Calculated properties

Q: What does r2SCAN+rVV10 give for Ti2ZrN3 (#71) (+1% biaxial strain in the (001) plane)?
A: The density of electronic states g(E) within roughly 0.2 eV on either side of the Fermi level is 0.419 states/eV per atom.

Task: estimate the GGA-PBEsol result for Ti2CSi (#25) (+2.4% biaxial strain in the (001) plane, other dimensions held).
Answer: density of electronic states g(E) within roughly 0.2 eV on either side of the Fermi level 0.613 states/eV per atom, average Fermi velocity 2.268 10⁵ m/s, total energy per atom referenced to zero strain 15.19 meV atom⁻¹ and mean in-plane stress σ∥ (positive = tensile) 8.239 GPa

Task: estimate the LDA+U result for Bi2CoGeO6 (#146) (-1.5% biaxial strain in the (0001) plane).
Answer: density of electronic states g(E) within roughly 0.2 eV on either side of the Fermi level 0.616 states/eV per atom, spin polarisation in the vicinity of the Fermi level -100 % and maximum atom-resolved spin moment 2.576 μ_B

Q: What does LDA give for HgRuPBi (#160)?
A: The density of electronic states g(E) within roughly 0.2 eV on either side of the Fermi level is 0.610 states/eV per atom and the average Fermi velocity is 4.754 10⁵ m/s.

Q: What does PBE+D3 give for PbCu2SiO4 (#47)?
A: The density of electronic states g(E) within roughly 0.2 eV on either side of the Fermi level is 0.214 states/eV per atom.

Task: estimate the GGA-PBEsol result for rock-salt titanium(IV) carbide (#225) (at 10 GPa).
Answer: density of electronic states g(E) within roughly 0.2 eV on either side of the Fermi level 0.146 states/eV per atom

Task: estimate the LDA result for InBNP (#156).
Answer: density of electronic states g(E) within roughly 0.2 eV on either side of the Fermi level 0.358 states/eV per atom

Q: What does LAK give for L11 CoPt (R-3m)?
A: The density of electronic states g(E) within roughly 0.2 eV on either side of the Fermi level is 0.705 states/eV per atom, the average Fermi velocity is 4.696 10⁵ m/s, the spin polarisation in the vicinity of the Fermi level is -59.35 % and the maximum atom-resolved spin moment is 2.109 μ_B.
In the lab, CoPt (P4/mmm) shows an ordered moment of 1.7 μB (powder, for Co, neutron diffraction).

Q: What does TPSS give for bismuth chromite (BiCrO3) (#99) (remark: not the ground state; doubtful)?
A: The density of electronic states g(E) within roughly 0.2 eV on either side of the Fermi level is 0.046 states/eV per atom and the spin polarisation in the vicinity of the Fermi level is 79.22 %.

Task: estimate the GGA-PBEsol result for eta carbide (Fe2C) (+3% biaxial strain in the (100) plane, other dimensions held).
Answer: density of electronic states g(E) within roughly 0.2 eV on either side of the Fermi level 0.827 states/eV per atom, spin polarisation in the vicinity of the Fermi level -55.04 %, maximum atom-resolved spin moment 1.733 μ_B and mean in-plane stress σ∥ (positive = tensile) 14.01 GPa

Q: What does SCAN give for MnPTe3 (#12)?
A: The density of electronic states g(E) within roughly 0.2 eV on either side of the Fermi level is 0.434 states/eV per atom, the spin polarisation in the vicinity of the Fermi level is 43.43 % and the maximum atom-resolved spin moment is 3.981 μ_B.

Q: What does GGA-PBEsol give for Ni2AuFe (#166)?
A: The density of electronic states g(E) within roughly 0.2 eV on either side of the Fermi level is 0.905 states/eV per atom, the average Fermi velocity is 3.672 10⁵ m/s, the spin polarisation in the vicinity of the Fermi level is -63.41 %, the maximum atom-resolved spin moment is 2.709 μ_B, the intraband plasma frequency ωp (isotropic average) is 6.240 eV and the intraband plasma energy for polarisation parallel to the basal plane is 6.684 eV.

Task: estimate the GGA-PBE result for molybdenum mononitride (MoN) (#189).
Answer: density of electronic states g(E) within roughly 0.2 eV on either side of the Fermi level 0.814 states/eV per atom

Task: estimate the GGA-PBE result for bcc elemental barium.
Answer: density of electronic states g(E) within roughly 0.2 eV on either side of the Fermi level 1.272 states/eV per atom, average Fermi velocity 3.714 10⁵ m/s, isotropic shear modulus μ (Hill approximation) 5.80 GPa, modulus of elasticity (Hill average) 14.26 GPa, elastic tensor component C11 11.92 GPa and elastic tensor component C12 7.22 GPa
In the lab, it shows a shear modulus of 4.86 GPa, a Young's modulus of 12.7 GPa (293 K, low reliability), a C11 of 12.6 GPa (single crystal) and a C12 of 8 GPa (single crystal).

Task: estimate the GGA-PBEsol result for nickel sulphide (NiS) (#160) (on the lattice of NiSe).
Answer: density of electronic states g(E) within roughly 0.2 eV on either side of the Fermi level 0.625 states/eV per atom

Q: What does LDA give for NbHfPb2O6 (#123) (-1% uniaxial strain along [100])?
A: The density of electronic states g(E) within roughly 0.2 eV on either side of the Fermi level is 0.348 states/eV per atom, the total energy per atom referenced to zero strain is 1.463 meV atom⁻¹ and the σ (uniaxial, tension positive) is -3.476 GPa.

Task: estimate the TPSS result for Al2PbCGe (#156).
Answer: density of electronic states g(E) within roughly 0.2 eV on either side of the Fermi level 0.234 states/eV per atom

Task: estimate the LDA result for Cr2PAs (#31) (+1% uniaxial strain along [010]).
Answer: density of electronic states g(E) within roughly 0.2 eV on either side of the Fermi level 0.995 states/eV per atom, spin polarisation in the vicinity of the Fermi level 35.52 % and maximum atom-resolved spin moment 0.931 μ_B

Q: What does GGA-PBEsol give for PtPdNi2Ge4 (Pm) (-2.4% uniaxial strain along [010])?
A: The density of electronic states g(E) within roughly 0.2 eV on either side of the Fermi level is 0.326 states/eV per atom and the σ (uniaxial, tension positive) is -2.157 GPa.

Task: estimate the r²SCAN result for InGaNSb (P3m1) (+0.5% biaxial strain in the (0001) plane).
Answer: density of electronic states g(E) within roughly 0.2 eV on either side of the Fermi level 0.185 states/eV per atom

Task: estimate the GGA-PBE result for Fe3OsB4 (#6) (+1% biaxial strain in the (001) plane).
Answer: density of electronic states g(E) within roughly 0.2 eV on either side of the Fermi level 0.746 states/eV per atom, spin polarisation in the vicinity of the Fermi level -57.40 %, maximum atom-resolved spin moment 1.695 μ_B, total energy per atom referenced to zero strain 2.034 meV atom⁻¹ and mean in-plane stress σ∥ (positive = tensile) 3.819 GPa

Task: estimate the r2SCAN+rVV10 result for PtIrTi2Si4 (#6).
Answer: density of electronic states g(E) within roughly 0.2 eV on either side of the Fermi level 0.404 states/eV per atom

Task: estimate the WC result for SnKO3 (#99).
Answer: density of electronic states g(E) within roughly 0.2 eV on either side of the Fermi level 0.970 states/eV per atom

Q: What does r²SCAN give for Nb4AsP3 (#5) (+2.4% biaxial strain in the (001) plane)?
A: The density of electronic states g(E) within roughly 0.2 eV on either side of the Fermi level is 0.133 states/eV per atom, the total energy per atom referenced to zero strain is 22.68 meV atom⁻¹ and the mean in-plane stress σ∥ (positive = tensile) is 9.055 GPa.

Q: What does r2SCAN+D3(BJ) give for SiPbN2F2 (#65)?
A: The density of electronic states g(E) within roughly 0.2 eV on either side of the Fermi level is 0.296 states/eV per atom.

Q: What does r²SCAN give for CoCaO2 (#123)?
A: The density of electronic states g(E) within roughly 0.2 eV on either side of the Fermi level is 0.661 states/eV per atom, the average Fermi velocity is 2.996 10⁵ m/s, the spin polarisation in the vicinity of the Fermi level is -78.00 % and the maximum atom-resolved spin moment is 1.928 μ_B.

Q: What does r²SCAN give for Ga5CoLu (#123) (-1% uniaxial strain along [001])?
A: The density of electronic states g(E) within roughly 0.2 eV on either side of the Fermi level is 0.254 states/eV per atom, the total energy per atom referenced to zero strain is 0.850 meV atom⁻¹ and the σ (uniaxial, tension positive) is -1.655 GPa.

Q: What does LAK give for Ni2GeSi (#123)?
A: The density of electronic states g(E) within roughly 0.2 eV on either side of the Fermi level is 0.549 states/eV per atom and the average Fermi velocity is 4.986 10⁵ m/s.

Task: estimate the GGA-PBEsol result for Bi2SnMg (#160).
Answer: density of electronic states g(E) within roughly 0.2 eV on either side of the Fermi level 0.368 states/eV per atom and average Fermi velocity 7.112 10⁵ m/s

Q: What does GGA-PBEsol give for TiWSi2 (#26) (+2% uniaxial strain along [001])?
A: The density of electronic states g(E) within roughly 0.2 eV on either side of the Fermi level is 0.728 states/eV per atom, the total energy per atom referenced to zero strain is 2.832 meV atom⁻¹ and the σ (uniaxial, tension positive) is 3.172 GPa.

Task: estimate the LDA result for Al4TeSeP2 (Fmm2) (at 3 GPa).
Answer: density of electronic states g(E) within roughly 0.2 eV on either side of the Fermi level 0.310 states/eV per atom

Task: estimate the r²SCAN result for MoW7 (#12).
Answer: density of electronic states g(E) within roughly 0.2 eV on either side of the Fermi level 0.428 states/eV per atom